First-principles data

[r2SCAN+D4] AgTe₃ (Im-3m, No. 229): volume per atom = 28 Å³ per atom [lab value: AgTe3 (R3m): volume 28.44 Å³/atom (diffraction)]
[PET-OMAD-S (machine-learned potential)] SnPb₃Se₄ (Pm-3m, No. 221): volume per atom = 28 Å³ per atom